Simulation summary

Q: What does HSE06 with spin–orbit coupling give for AgCuIn2Te2Se2 (space group C2)?
A: The thermoelectric power of the undoped crystal along its lowest-resistivity direction at 600 K is -319 uV/K, the thermoelectric power of the undoped crystal along its lowest-resistivity direction at 900 K is -229 uV/K, the S (undoped, second-best conducting axis, 600 K) is -456 uV/K, the S (undoped, second-best conducting axis, 900 K) is -298 uV/K, the Seebeck coeff. (intrinsic, 3rd most conductive direction, 600 K) is -410 uV/K and the Seebeck coeff. (intrinsic, 3rd most conductive direction, 900 K) is -274 uV/K.

Q: What does HSE06 give for tetragonal Cs2MnF5 (space group P4/mmm)?
A: The high-frequency dielectric constant is 2.09, the refractive index is 1.45, the optical anisotropy Δn is 0.012, the normal-incidence reflectivity from ε∞ is 0.033 and the αel is 11.1 Å³ per formula unit.

Task: estimate the r²SCAN+rVV10 and r²SCAN result for AgIn4GaSe8 (space group P-42m).
Answer: centre of the most intense infrared absorption band 219 cm-1, maximum IR mode intensity 705 km/mol, total infrared intensity 2345 km/mol and highest LO frequency of the IR-active modes 254 cm-1

Q: What does r2SCAN give for BaDy2O4 (space group Pnma)?
A: The r.m.s. amplitude of vibration of oxygen parallel to the a axis at 298 K is 0.084 angstrom, the rms displacement of O along the b axis at 298 K is 0.075 angstrom and the root-mean-square displacement of oxygen along the c axis at 298 K is 0.083 angstrom.

Q: What does r²SCAN+rVV10 give for orthorhombic La3MnS6 (space group Cmc21)?
A: The r.m.s. amplitude of vibration of sulfur parallel to the a axis at 298 K is 0.118 angstrom, the rms displacement of S along the b axis at 298 K is 0.116 angstrom and the root-mean-square displacement of sulfur along the c axis at 298 K is 0.111 angstrom.

Q: What does r2SCAN give for Na4Al3Ge3O12Br sodalite?
A: The average on-site force constant of Na is 51 N/m, the average on-site force constant of Al is 467 N/m, the average on-site force constant of Ge is 637 N/m, the average on-site force constant of O is 301 N/m and the average on-site force constant of Br is 35 N/m.

Q: What does r²SCAN+U give for rhombohedral BiFeIn2O6 (space group R3)?
A: The Bi RMS displacement per axis at 0 K is 0.031 angstrom, the Fe RMS displacement per axis at 0 K is 0.040 angstrom, the In RMS displacement per axis at 0 K is 0.033 angstrom and the O RMS displacement per axis at 0 K is 0.058 angstrom.

Task: estimate the r2SCAN result for tetragonal Na5Pr4Ge4O16F (space group I-4) (300 K).
Answer: ω at 50% κph accumulation (100 nm grains) 45 cm-1 and ω at 90% κph accumulation (100 nm grains) 224 cm-1

Task: estimate the r²SCAN+U result for tetragonal SrLaFeO4 (space group I4mm) (remark: has imaginary modes).
Answer: phonon ω_min (imaginary modes negative) -73 cm-1, phonon cutoff frequency 739 cm-1 and highest Γ-point LO phonon wavenumber 692 cm-1

Task: estimate the r²SCAN+rVV10 result for orthorhombic TiSe5 (space group Cmcm) (300 K).
Answer: ω at 50% κph accumulation (100 nm grains) 60 cm-1 and ω at 90% κph accumulation (100 nm grains) 124 cm-1

Q: What does r²SCAN+U and HSE06 give for Ca5VO6 (space group C2/m)?
A: The centre of the most intense infrared absorption band is 290 cm-1, the maximum IR mode intensity is 1561 km/mol, the total infrared intensity is 7862 km/mol and the highest LO frequency of the IR-active modes is 583 cm-1.

Q: What does r²SCAN with spin–orbit coupling give for n-type conduction in orthorhombic Cu2CdSiTe2Se2 (space group Fmm2) (remark: The undoped crystal's own electrons and holes change the coefficient by 10 μV/K or more up to 10¹⁹ per cm³ at 900 K, and the second set's often at heavier doping and lower temperature too. Those values hang on the gap, and on giving electrons and holes the same relaxation time. r2SCAN usually makes a gap too narrow. HSE06 gives these bands a gap of 1.08 eV)?
A: The S (900 K, doping 1e+18 cm⁻³) is -265 uV/K, the S (900 K, doping 1e+19 cm⁻³) is -284 uV/K and the S (900 K, doping 1e+20 cm⁻³) is -134 uV/K.

Q: What does r2SCAN give for MAB phase manganese aluminium boride?
A: The compliance coefficient S11 (0 K) is 2.93 1/TPa, the compliance coefficient S22 (0 K) is 3.77 1/TPa, the compliance coefficient S33 (0 K) is 5.88 1/TPa, the compliance coefficient S12 (0 K) is -0.83 1/TPa, the compliance coefficient S13 (0 K) is -0.39 1/TPa and the compliance coefficient S23 (0 K) is -1.05 1/TPa.

Q: What does HSE06 with spin–orbit coupling give for n-type conduction in orthorhombic Ba4RhSbO8 (space group Cmmm)?
A: The S (900 K, doping 1e+18 cm⁻³) is -649 uV/K, the S (900 K, doping 1e+19 cm⁻³) is -451 uV/K, the S (900 K, doping 1e+20 cm⁻³) is -252 uV/K and the S (900 K, doping 1e+21 cm⁻³) is -69 uV/K.

Task: estimate the r²SCAN with spin–orbit coupling result for n-type conduction in tetragonal MgHfPd2Bi2 (space group I-42d) (remark: The undoped crystal's own electrons and holes change the coefficient by 10 μV/K or more up to 10¹⁹ per cm³ at 300 K, up to 10²⁰ at 600 K and up to 10²⁰ at 900 K, and the second set's often at heavier doping and lower temperature too. Those values, of which some even have their sign reversed, hang on the overlap, and on giving electrons and holes the same relaxation time. HSE06 gives these bands no gap).
Answer: maximum PF/τ at 300 K 10 ×10¹⁰ W/(m K² s), maximum PF/τ at 600 K 30 ×10¹⁰ W/(m K² s) and maximum PF/τ at 900 K 47 ×10¹⁰ W/(m K² s)

Q: What does r²SCAN with spin–orbit coupling give for hole carriers in monoclinic yttrium oxide fluoride (space group P21/c)?
A: The maximum PF/τ at 300 K is 47 ×10¹⁰ W/(m K² s), the maximum PF/τ at 600 K is 72 ×10¹⁰ W/(m K² s) and the maximum PF/τ at 900 K is 78 ×10¹⁰ W/(m K² s).

Task: estimate the HSE06 with spin–orbit coupling result for hole carriers in trigonal Mg4V2O9 (space group P-3c1).
Answer: maximum PF/τ at 300 K 15 ×10¹⁰ W/(m K² s), maximum PF/τ at 600 K 28 ×10¹⁰ W/(m K² s) and maximum PF/τ at 900 K 31 ×10¹⁰ W/(m K² s)

Q: What does r²SCAN with spin–orbit coupling give for tetragonal Zr2Pd2AlBi (space group I-42d) (remark: The undoped crystal's own electrons and holes change the coefficient by 10 μV/K or more up to 10¹⁹ per cm³ at 600 K and up to 10²⁰ at 900 K, and the second set's often at heavier doping and lower temperature too. Those values, of which some even have their sign reversed, hang on the gap, and on giving electrons and holes the same relaxation time. HSE06 gives these bands a gap of 0.68 eV)?
A: The intrinsic Saa(300 K) is -472 uV/K, the intrinsic Saa(600 K) is -239 uV/K, the intrinsic Saa(900 K) is -195 uV/K, the Seebeck coefficient along c at zero doping and T = 300 K is -280 uV/K, the Seebeck coefficient along c at zero doping and T = 600 K is -290 uV/K and the Seebeck coefficient along c at zero doping and T = 900 K is -240 uV/K.

Q: What does r2SCAN give for monoclinic AgGeO(AsO4) (space group C2/c) (300 K)?
A: The heat-carrier mean free path (median) is 9.2 nm, the thermal-conductivity-weighted median phonon group velocity is 2.4 km/s and the median relaxation time of heat-carrying phonons is 4.7 ps.

Q: What does HSE06 with spin–orbit coupling give for n-type conduction in irarsite (IrAsS) (space group P213)?
A: The maximum power factor divided by relaxation time at 300 K with a Seebeck coefficient magnitude of at least 100 μV/K is 2.9 ×10¹⁰ W/(m K² s).

Q: What does r2SCAN give for Cu4ZnFeGe2S8 (space group Amm2) (at 600 K)?
A: The ω at 50% κph accumulation (100 nm grains) is 51 cm-1 and the ω at 90% κph accumulation (100 nm grains) is 99 cm-1.

Q: What does PBEsol with spin–orbit coupling give for rock-salt hafnium mononitride?
A: The intraband plasma frequency Ωp is 9.2 eV, the root mean square electron velocity on the Fermi surface is 1.11 ×10⁶ m/s, the sum of the spin-up and spin-down DOS at the Fermi energy is 0.30 per eV per atom, the λe-ph is 0.72, the transport electron-phonon coupling constant is 0.95 and the median phonon energy weighted by α_tr²F(ω)/ω is 19 meV.
As measured, HfN (Fm-3m) has a plasma energy of 8.01 eV (film, 295 K, Drude-Lorentz fit to published optical spectra).

Q: What does r²SCAN with spin–orbit coupling give for orthorhombic Ba3SiO (space group Pnma) (remark: The undoped crystal's own electrons and holes change the coefficient by 10 μV/K or more up to 10¹⁹ per cm³ at 600 K and up to 10²⁰ at 900 K, and the second set's often at heavier doping and lower temperature too. Those values, of which some even have their sign reversed, hang on the gap, and on giving electrons and holes the same relaxation time. r2SCAN usually makes a gap too narrow. HSE06 gives these bands a gap of 0.60 eV)?
A: The undoped Seebeck coefficient at 300 K in the density-of-states scattering model is -646 uV/K, the undoped Seebeck coefficient at 600 K in the density-of-states scattering model is -314 uV/K and the undoped Seebeck coefficient at 900 K in the density-of-states scattering model is -204 uV/K.

Q: What does PBEsol with spin–orbit coupling give for Co2PdTe4 (space group Fd-3m)?
A: The λe-ph is 0.26, the percentage of the electron-phonon coupling constant λ from the three lowest branches is 21 %, the superconducting transition temperature is 0.00 K, the anisotropic Tc is 0.00 K, the electronic specific heat coefficient γ including electron-phonon enhancement is 7.2 mJ/(K² mol of formula units) and the sum of the spin-up and spin-down DOS at the Fermi energy is 0.35 per eV per atom.

Q: What does r²SCAN with spin–orbit coupling give for holes in orthorhombic Ga2Se3 (space group Imm2) (remark: The undoped crystal's own electrons and holes change the coefficient by 10 μV/K or more up to 10¹⁸ per cm³ at 900 K, and the second set's often at heavier doping and lower temperature too. Those values hang on the gap, and on giving electrons and holes the same relaxation time. r2SCAN usually makes a gap too narrow. HSE06 gives these bands a gap of 1.61 eV)?
A: The S (600 K, doping 1e+18 cm⁻³) is 637 uV/K, the S (600 K, doping 1e+19 cm⁻³) is 439 uV/K, the S (600 K, doping 1e+20 cm⁻³) is 245 uV/K and the S (600 K, doping 1e+21 cm⁻³) is 76 uV/K.

Task: estimate the PBEsol result for tetragonal GdMnSi (space group P4/nmm).
Answer: current-weighted MFP at 300 K 2.4 nm and spin polarisation of the current towards the majority spin -4 %

Task: estimate the r²SCAN+U result for monoclinic Mg2Mn3O8 (space group C2/m).
Answer: E_above_hull 6 meV/atom and ρ_calc 4.31 g/cm3

Task: estimate the r2SCAN result for rhombohedral CdGa4P4S (space group R3m) (remark: signs depend on the cell's orientation).
Answer: d33 coefficient for second-harmonic generation 51.7 pm/V, d22 coefficient for second-harmonic generation -32.6 pm/V and d31 coefficient for second-harmonic generation -23.0 pm/V

Q: What does r²SCAN+rVV10 give for hexagonal Cs2Ni3S4 (space group P63/mmc)?
A: The shortest Ni–S bond length is 2.20 angstrom and the shortest Cs–S bond length is 3.50 angstrom.

Q: What does r²SCAN and r²SCAN+rVV10 give for rhombohedral RbPrS2 (space group R-3m)?
A: The high-frequency dielectric constant is 4.54, the ionic permittivity is 7.47, the refractive index is 2.13, the optical anisotropy Δn is 0.257, the normal-incidence reflectivity from ε∞ is 0.130 and the αel is 15.3 Å³ per formula unit.

Q: What does r2SCAN give for orthorhombic Lu2WO6 (space group P212121) (remark: signs depend on the cell's orientation)?
A: The piezoelectric strain coefficient d14 is 2.3 pC/N, the piezoelectric strain coefficient d25 is 10.2 pC/N and the piezoelectric strain coefficient d36 is -0.8 pC/N.

Q: What does r²SCAN+U give for triclinic La5Mo2O12 (space group P1)?
A: The La RMS displacement per axis at 298 K is 0.070 angstrom, the Mo RMS displacement per axis at 298 K is 0.067 angstrom and the O RMS displacement per axis at 298 K is 0.085 angstrom.